Simulation summary

At the CHGNet 0.3.0 (machine-learned potential) level, NiCu2Zn (space group P4/mmm) (-0.8% biaxial strain in the (001) plane) shows a volume of 11.9 Å³ per atom. In the lab, unstrained NiCu2Zn (P4/mmm) shows a volume of 12.01 Å³/atom (diffraction).

At the r2SCAN+rVV10 level, KOs2S6 (space group Fd-3m) shows a calculated band gap of 0.00 eV.

At the DFT-PBE level, WMoN2 (space group P3m1) (+0.75% biaxial strain in the (0001) plane) shows a density of states within about 0.4 eV of the Fermi level of 0.395 states/eV per atom and a mean in-plane stress, positive in tension of 4.305 GPa.

At the DFT-PBE level, RuCu3 (space group No. 187) shows a density of states within about 0.2 eV of the Fermi level of 0.771 states/eV per atom and a mean Fermi velocity of 4.461 10⁵ m/s.

At the DFT-r2SCAN level, Cd2Re2O7 (space group Fd-3m) shows a density of states within about 0.4 eV of the Fermi level of 0.255 states/eV per atom, a spin polarisation near the Fermi level of 67.77 % and a largest spin moment on one atom of 1.645 μB.

According to rev-vdW-DF2, CrB-type CuZr has a volume of 17.5 Å³ per atom.

At the PBE0@PBE level, 14H-silicon carbide (space group No. 156) ((10-10)-plane biaxial strain: +1.5%) shows a calculated smallest direct gap of 4.579 eV. In experiments on unstrained SiC (cubic, F-43m), the smallest direct gap is 6.0 eV (300 K).

At the DFT-PBEsol level, Sr3Nb2S7 (space group No. 12) (at p = 1 GPa) shows a lattice constant a of 6.713 Å, a lattice constant b of 6.710 Å, a lattice constant c of 12.54 Å, a density of 4.109 g/cm³ and a mean distance to the nearest neighbour of 2.550 Å.

According to DFT-PBE, magnesium peroxide (MgO2) (space group No. 166) ([1-100], [0001] shear strain component = +1.8%) has an energy relative to the unstrained cell of 0.588 meV/atom and a shear stress of 1.008 GPa.

At the PBE+U level, Eu5Si2Sb2 (space group No. 64) shows a net magnetic moment of 4.06 μB per atom.

At the PET-OMat-S+D3(BJ) (machine-learned potential) level, tetradymite-type Sb2SeTe2 ((0001)-plane biaxial strain: +1.6%) (remark: without LO-TO splitting) shows a highest zone-center phonon frequency of 182 cm⁻¹. When unstrained Sb2SeTe2 (rhombohedral tetradymite-type, R-3m) is measured, the highest zone-centre phonon is 168 cm⁻¹ (300 K, polarised micro-Raman).

According to GW (G0W0@LDA), HfSSe (space group No. 156) has a calculated smallest direct gap of 2.261 eV.

At the DFT-PBEsol level, wurtzite boron arsenide ((0001)-plane biaxial strain: -2.4%) shows a strain normal to the (0001) plane of 0.403 %.

At the r2SCAN0 level, W2Mo2S7Se (space group No. 6) shows a calculated smallest direct gap of 2.768 eV.

According to DFT-PBEsol, Li2TaPO6 (space group No. 146) has a mean electron effective mass of 1.34 electron masses.

According to DFT-r2SCAN, RbCaScN2 (space group No. 115) has a mean electron effective mass of 0.44 electron masses.

According to DFT-PBE, Eu2SeTe (space group R-3m) has a lattice constant a of 4.451 Å, a lattice constant c of 21.92 Å, a density of 6.764 g/cm³, a mean distance to the nearest neighbour of 3.118 Å, a shortest distance from Te to its first shell of neighbours of 3.227 Å and a longest distance from Te to its first shell of neighbours of 3.227 Å.

At the GW (G0W0@PBE) level, Sb2Se2Te (space group No. 166) shows a calculated band gap of 0.31 eV.

At the DFT-PBEsol level, Sn5SSe2Te2 (space group Imm2) (+3% biaxial strain in the (100) plane) shows a volume of 28.8 Å³ per atom.

According to revPBE, LiAgCS3 (space group No. 9) has a calculated band gap of 0.86 eV.

At the PET-OMat-S (machine-learned potential) level, LiMnPO4 (space group Pnma) (remark: not the ground state) shows a volume of 11.2 Å³ per atom. Measurements on it find a volume of 10.81 Å³/atom (diffraction).

According to DFT-PBEsol, AlBN2 (space group No. 156) has a mean electron effective mass of 0.91 electron masses.

According to DFT (LDA), Al4HfTiO10 (space group Amm2) has a mean electron effective mass of 3.84 electron masses.

According to SevenNet-0 (machine-learned potential), Ga3PAs2 (space group No. 156) ((0001)-plane biaxial strain: -1.5%) has an energy relative to the unstrained cell of 3.772 meV/atom and a mean in-plane stress, positive in tension of -1.796 GPa.